Calculated properties

| Compound | Symmetry | expt. | Method | Formation energy [eV per atom] |
|---|---|---|---|---|
| AgTlTe | Pnma, orthorhombic | formation enthalpy = -64 kJ/mol (at 298 K, by electromotive force measurements) | r2SCAN+rVV10 | -0.24 |